Q: What does r2SCAN+rVV10 give for Ti4CN (I-4m2) (1 + 1 superlattice)?
A: The average DOS within approximately ±0.4 eV of the Fermi level is 0.530 states/eV per atom.

Task: estimate the AM05 result for AuNi4Sc (F-43m).
Answer: average DOS within approximately ±0.4 eV of the Fermi level 1.151 states/eV per atom

Q: What does DFT (r2SCAN) give for Cu4LaMg2Sm (P-6m2) (1/1 superlattice)?
A: The average DOS within approximately ±0.4 eV of the Fermi level is 0.960 states/eV per atom, the spin polarization near EF is 41.76 % and the max. atomic spin moment ms is 5.329 Bohr magnetons.

Q: What does DFT-PBEsol give for Ba2Cu3MgSb4 (P-4m2)?
A: The average DOS within approximately ±0.4 eV of the Fermi level is 0.195 states/eV per atom.

Task: estimate the DFT (LDA) result for Ag2Al3CuMoW (P4mm) (1/1 superlattice) (remark: doubtful: the average over energy may be far from the value at the Fermi level itself, and can even change the other way).
Answer: average DOS within approximately ±0.4 eV of the Fermi level 0.617 states/eV per atom

Task: estimate the DFT-PBEsol result for Ta2Cu3Ni3 (P-6m2).
Answer: average DOS within approximately ±0.4 eV of the Fermi level 0.861 states/eV per atom

Q: What does HSE12+SOC give for Hf2HgN (P63/mmc)?
A: The average DOS within approximately ±0.4 eV of the Fermi level is 0.240 states/eV per atom.

Task: estimate the MS2 result for Ir4Y3Zr (P4/mmm).
Answer: average DOS within approximately ±0.4 eV of the Fermi level 0.460 states/eV per atom

Task: estimate the DFT-PBEsol result for PtSnZr2 (Amm2) (1/1 superlattice).
Answer: average DOS within approximately ±0.4 eV of the Fermi level 0.941 states/eV per atom, modulus of rigidity (Hill average) 45.00 GPa, E_VRH 121.3 GPa, highest Gamma-point phonon wavenumber of the calculated cell 233.2 cm-1, Poisson's ratio from the Hill-averaged bulk and shear moduli 0.347 and longitudinal wave velocity of the polycrystalline aggregate 4.384 km s⁻¹

Task: estimate the DFT (LDA) result for CrN2Zn (P63mc).
Answer: average DOS within approximately ±0.4 eV of the Fermi level 0.129 states/eV per atom

Q: What does r2SCAN+rVV10 give for ordered ZrSnS2Se1.5Te0.5 (P3m1) (2/2 superlattice)?
A: The average DOS within approximately ±0.4 eV of the Fermi level is 0.173 states/eV per atom.

Q: What does DFT (r2SCAN) give for NiPTa (Pnma)?
A: The average DOS within approximately ±0.4 eV of the Fermi level is 0.308 states/eV per atom.

Task: estimate the TM result for Ge2Nb2Ta (P4/mbm).
Answer: average DOS within approximately ±0.4 eV of the Fermi level 0.546 states/eV per atom

Task: estimate the DFT (r2SCAN) result for CoOs3Sc2 (R-3m).
Answer: average DOS within approximately ±0.4 eV of the Fermi level 0.706 states/eV per atom, spin polarization near EF -23.08 % and max. atomic spin moment ms 1.423 Bohr magnetons

Q: What does DFT (r2SCAN) give for CuPdTe4 (P2/m)?
A: The average DOS within approximately ±0.4 eV of the Fermi level is 0.501 states/eV per atom.

Task: estimate the DFT-PBEsol result for CuLaPtZn2 (P4/nmm).
Answer: average DOS within approximately ±0.4 eV of the Fermi level 0.561 states/eV per atom

Task: estimate the WC result for NbNiPd (Pmmm) (1/1 superlattice).
Answer: average DOS within approximately ±0.4 eV of the Fermi level 0.714 states/eV per atom

Q: What does PBEsol+SOC give for L12 CrPt3 (Pm-3m)?
A: The average DOS within approximately ±0.4 eV of the Fermi level is 1.069 states/eV per atom, the max. atomic spin moment ms is 2.644 Bohr magnetons and the magnitude of the largest atomic orbital magnetic moment is 0.148 Bohr magnetons.
Measurements on it find an ordered moment of 2.88 μB (for Cr, polarized neutron diffraction).

Q: What does HSE06+D3(BJ) give for AgAuF4 (Pmmm) (1 + 1 superlattice)?
A: The average DOS within approximately ±0.4 eV of the Fermi level is 0.191 states/eV per atom.

Q: What does hybrid DFT (HSE06) give for LaSiZr2 (Cmcm)?
A: The average DOS within approximately ±0.4 eV of the Fermi level is 0.907 states/eV per atom.

Q: What does HSE12s+SOC give for AgIn (Pnma)?
A: The average DOS within approximately ±0.4 eV of the Fermi level is 0.284 states/eV per atom.

Task: estimate the vdW-DF3-opt2 result for Pt2Ta (Cmcm).
Answer: average DOS within approximately ±0.4 eV of the Fermi level 0.447 states/eV per atom

Q: What does DFT (LDA) give for AgInS2 (R-3m) (remark: doubtful: the average over energy may be far from the value at the Fermi level itself, and can even change the other way)?
A: The average DOS within approximately ±0.4 eV of the Fermi level is 0.261 states/eV per atom.

Task: estimate the MGGAC result for ordered Cr3Sn0.5Ge0.5 (P-3m1) (2/2 superlattice).
Answer: average DOS within approximately ±0.4 eV of the Fermi level 0.874 states/eV per atom